1. Au3Cu in No. 221, Fe_Cu, 1 in 8: r2SCAN lattice constant a 4.017 Å, mean distance from the doped site to its 12 nearest neighbours 2.842 Å, change in volume per atom 0.346 %
2. CrRu2 in No. 194, (10-10) surface, 10.7 Å film: PBEsol surface energy 3.11 J/m²
3. HfCoSi in Pnma, Sc substituting for Hf, 1 in 8: r2SCAN lattice constant a 6.366 Å, lattice constant b 3.834 Å, lattice constant c 7.002 Å, mean distance from the doped site to its 16 nearest neighbours 2.963 Å, change in volume per atom 0.176 %
4. W4Ir5Zn in P4/mmm, (110) surface, 7.8 Å film: PBEsol density of states within about 0.2 eV of the Fermi level 0.849 states/eV per atom
5. Bi3Se4 in No. 166, P_Se (6-fold site), 1 in 16: r2SCAN+D3(BJ) substitution energy 0.46 eV
6. Zr3TiO8 in No. 215, N_O (4-fold site), 3.12% N: r2SCAN lattice constant a 5.083 Å, mean distance from the doped site to its nearest neighbour 1.881 Å, change in volume per atom 0.347 %
7. Mg3AuN in No. 221, Cl_N, 1 in 8: r2SCAN lattice constant a 4.296 Å, mean distance from the doped site to its 6 nearest neighbours 2.416 Å, change in volume per atom 4.959 %
8. La2Pd4P3 in C2, neutral Pd vacancy (4-fold site), 36-atom cell: r2SCAN density of states within about 0.4 eV of the Fermi level 0.265 states/eV per atom
9. CuF3 in C2/m, sheet, 1 layer: HSE06+D3 electron affinity 8.13 eV
10. ZrAg5 in C2/m, Cu substituting for Ag (next to 12 Ag), 1 in 30: r2SCAN lattice constant a 9.753 Å, lattice constant b 2.925 Å, lattice constant c 8.320 Å, mean distance from the doped site to its 12 nearest neighbours 2.869 Å, change in volume per atom -0.825 %
11. Cu5In in No. 65: PBEsol formation energy 0.02 eV per atom
12. Sc7Hf2 in P-31m: HSE03 density of states within about 0.4 eV of the Fermi level 1.265 states/eV per atom
13. Y3NiIn3Si2 in No. 157, Si_i^0, 27-atom cell, from the pure elements: OFR2 (remark: doubtful: it includes the strain energy of another functional's geometry) formation energy 2.19 eV
14. KNaSn2Cl6 in No. 146, Na_Sn^0 (3-fold site), 30-atom cell: HSE06 calculated widest gap near the Fermi level 2.518 eV, calculated gap between filled and empty levels 0.000 eV
15. KSnSb in No. 186, Sb_i^0, 24-atom cell: r2SCAN (remark: doubtful: the moment doesn't fit the electron count, so bands are partly filled on this k-mesh) calculated widest gap near the Fermi level 0.355 eV, calculated gap between filled and empty levels 0.000 eV [experiment: undoped KSnSb (P63mc): optical gap = 0.54 eV (from a Tauc plot for an indirect gap, at an unstated temperature, by diffuse reflectance)]
16. Mn2ZnC in R-3m: PBEsol volume 10.6 Å³ per atom